Formula  Symmetry  System  Functional  Computed minimum direct energy gap [eV]  expt.
InGaP2  Pmn21  -  HSE06@PBE  1.531  Ga0.5In0.5P (alloy, F-43m): band gap = 1.9 eV (298 K, direct, random alloy (disordered Ga/In))
ordered Sn0.25Si0.75(11-20) surface  No. 156  6.0 Å film, hydrogen-capped  HSEsol  2.985  -
Mg3ZnO4  C2/m  (010) surface, 4.5 Å film  DFT-HSE06  2.073  -
tantalum pentoxide(010) surface  No. 65  6.6 Å film  DFT-r2SCAN  3.441  bulk Ta2O5 (Amm2): band gap = 4.0 eV (powder, diffuse reflectance)
In2AlSb3  I-4m2  (100) surface, 9.1 Å film  HSE06@PBE  1.367  -
B3 aluminum antimonide(110) surface  -  8.7 Å film  DFT-PBEsol  1.165  bulk AlSb (zincblende, F-43m): smallest direct gap = 2.3 eV (295 K, critical point E0, electroreflectance)
gallium aluminum phosphide (GaAl2P3)  No. 44  (010) face, 5.8 Å film  DFT-PBEsol  0.663  -
Ga3P2As(010) surface  No. 8  17.5 Å film  PBE0@PBE  2.748  -
Mg6SeTe5(10-10) surface  No. 164  7.1 Å film  DFT-PBEsol  0.931  -
ordered Cs0.5Rb0.5O(100) surface  No. 44  8.4 Å film  DFT-PBEsol  0.988  -
calcium magnesium antimonide (CaMg2Sb2)  No. 164  (10-11) face, 10.6 Å film  DFT-HSE06  1.745  -
GaAlNP  P3m1  (11-20) surface, 8.6 Å film  DFT-HSE06  2.076  -
InGaAl2O6  P-3m1  (10-10) surface, 8.2 Å film  PBE+D3(BJ)  1.823  -
Sn2Ge2SSe3  No. 6  2D form, 1 layer  DFT (LDA)  1.093  -
AlBNP  No. 156  -  HSE06@PBE  2.116  -
molybdenum sulfide selenide  No. 164  2D form, 2 layers  DFT-PBE  1.617  -
ordered In0.5Ga0.5S  No. 160  2D form, 1 layer  HSE06@PBE  2.939  -
cadmium chloride  No. 166  -  r2SCAN+D4  4.365  band gap = 6.4 eV (single crystal, near-normal-incidence reflectance)
corundum-type indium oxide(0001) surface  No. 167  7.3 Å film  DFT-PBE  1.647  bulk In2O3 (cubic, Ia-3): band gap = 2.8 eV
ordered Ga0.5Al0.5N  No. 160  -  DFT-HSE06  4.009  -
wurtzite ZnS  P63mc  (11-20) surface, 5.8 Å film  DFT-PBE  2.719  bulk ZnS (2H, P63mc): band gap = 3.91 eV (2 K, gap at Gamma)
Mg2Na2SbAs(110) surface  No. 51  6.7 Å film  DFT (LDA)  0.569  -
chalcopyrite CuInS2  I-42d  (110) surface, 5.8 Å film  HSE03  1.828  bulk CuInS2 (chalcopyrite, I-42d): band gap = 1.5 eV (298 K)
GaInSSe  No. 8  2D form, 1 layer  PBE+D3(BJ)  1.908  -